Calculated properties

zinc-blende aluminum arsenide (+1.6% strain along [001], no Poisson relaxation) was studied in PET-OMAD-S (machine-learned potential) (remark: without LO-TO splitting), where its maximum zone-center phonon frequency (no LO-TO splitting) equals 344 1/cm. When unstrained AlAs (zinc blende, F-43m) is measured, the highest zone-centre phonon is 363 cm⁻¹ (Raman). CoAgAl2 (space group Fm-3m) was studied in DFT (PBEsol) (remark: without LO-TO splitting), where its maximum zone-center phonon frequency (no LO-TO splitting) equals 291 1/cm. Within DFT (PBEsol), cubic rubidium sulfide (remark: without LO-TO splitting) is found to have a maximum zone-center phonon frequency (no LO-TO splitting) of 146 1/cm. Within DFT (PBEsol), cubic Ba$_2$ZnTeO$_6$ (space group Fm-3m) (remark: without LO-TO splitting) is found to have a maximum zone-center phonon frequency (no LO-TO splitting) of 686 1/cm. Within DFT (PBEsol), hexagonal MoSiC$_2$ (space group P6$_3$mc) (remark: without LO-TO splitting) is found to have a maximum zone-center phonon frequency (no LO-TO splitting) of 777 1/cm. rock-salt sodium fluoride (space group Fm-3m) was studied in DFT (PBE) (remark: without LO-TO splitting), where its maximum zone-center phonon frequency (no LO-TO splitting) equals 228 1/cm. Experiment gives it a highest zone-centre phonon of 250.5 cm⁻¹. pyrite-type rhodium diselenide was studied in DFT (PBEsol) (remark: without LO-TO splitting), where its maximum zone-center phonon frequency (no LO-TO splitting) equals 236 1/cm. Within DFT (PBEsol), tetragonal TiTaWC$_3$ (space group I4mm) (remark: without LO-TO splitting) is found to have a maximum zone-center phonon frequency (no LO-TO splitting) of 712 1/cm.